In experiments on C3H12GaN (R3m), the volume is 9.78 Å³/atom (150 K, diffraction).
Task: estimate the DFT (LDA) result for C3H12GaN (R3m).
Answer: volume per atom 8.2 A^3/atom